Calculations on beta1-trinickel silicide with hybrid DFT (HSE06) yield a formation energy from the elements of -0.40 eV/atom. In experiments on Ni3Si (Pm-3m), the formation enthalpy is -149 kJ/mol (298 K).
Calculations on Cu7S5SeTe (R3m) (under an applied pressure of 3 GPa) with WC yield a DOS within ~0.4 eV of E_F of 0.721 states/eV per atom.
Calculations on lithium orthotantalate (I-43m) with DFT (r2SCAN) yield a volume of 9.3 Å^3/atom. Experiment gives Li3TaO4 (C2/c) a volume of 9.39 Å³/atom (diffraction).
Calculations on nitrogen dioxide (P-1) (under an applied pressure of 1.5 GPa) with AK13 (remark: doubtful) yield a hole conductivity effective mass (directional harmonic mean) of 2.341 m_e.
Calculations on Nb6MnTl (Pm-3) with DFT (PBEsol) yield a volume of 17.1 Å^3/atom.
Calculations on TiFeGe (P63/mmc) with MACE-MPA-0 (machine-learned potential) yield a lowest optical-branch frequency at the BZ center (negative for an imaginary mode) of -91.35 cm^-1.
With DFT (r2SCAN), we obtain for MgScAlTe4 (I-4) (-1% [110] uniaxial strain) a hole conductivity effective mass (directional harmonic mean) of 0.962 m_e, a strain energy E_s of 0.428 meV atom⁻¹ and a σ (uniaxial, tension positive) of -0.385 GPa.
Calculations on TaV3O8 (R-3) with DFT (r2SCAN) yield a B_0 of 268 GPa.
Calculations on In2AsP (P4/mmm) (strained +2.25% in shear between [001] and [110]) with GFN1-xTB (tight binding) yield a strain energy E_s of 0.262 meV atom⁻¹ and a tangential stress of 0.212 GPa.
Calculations on Fe4MnCoPt4Ni2 (P4mm) with hybrid DFT (HSE06) (remark: doubtful: the cell isn't fully relaxed) yield a calculated E_gap of 0.00 eV.
With DFT (r2SCAN), we obtain for Lu2Pt2O7 (Fd-3m) ((111) biaxial strain, ε = -3.6%) a cell parameter a of 9.974 Å, a ρ_calc of 11.44 g/cc, an average nearest-neighbor distance of 2.032 Å, a shortest O nearest-neighbour distance of 1.982 Å, a longest O–neighbour distance in the first coordination sphere of 2.212 Å and an ε_zz (z normal to the (111) plane) of 3.056 %.
With DFT (r2SCAN), we obtain for NaEuAg2Cu2Ge4 (C222) a B_0 of 74 GPa.
Calculations on W3MoO12 (I4mm) (+2.4% uniaxial strain along [100]) with DFT (PBEsol) yield a photon energy at which the absorption coefficient reaches 10 μm⁻¹ of 1.852 eV, a refractive index at 193 nm of 1.474 and an optical extinction coefficient at a wavelength of 193 nm of 0.753.
Calculations on TiMo4 (C2/m) (+2% biaxial strain in the (010) plane) with DFT (r2SCAN) yield a cell parameter a of 13.14 Å, a unit cell dimension b of 4.343 Å, a cell length c of 2.831 Å, a ρ_calc of 8.958 g/cc, an average nearest-neighbor distance of 2.682 Å and a shortest Ti nearest-neighbour distance of 2.726 Å.
With DFT (r2SCAN), we obtain for MgMn4SeTe4 (R3m) a formation energy from the elements of -0.71 eV/atom.
Calculations on Ag3NO4 (P-43m) with DFT (r2SCAN) yield a volume of 13.0 Å^3/atom.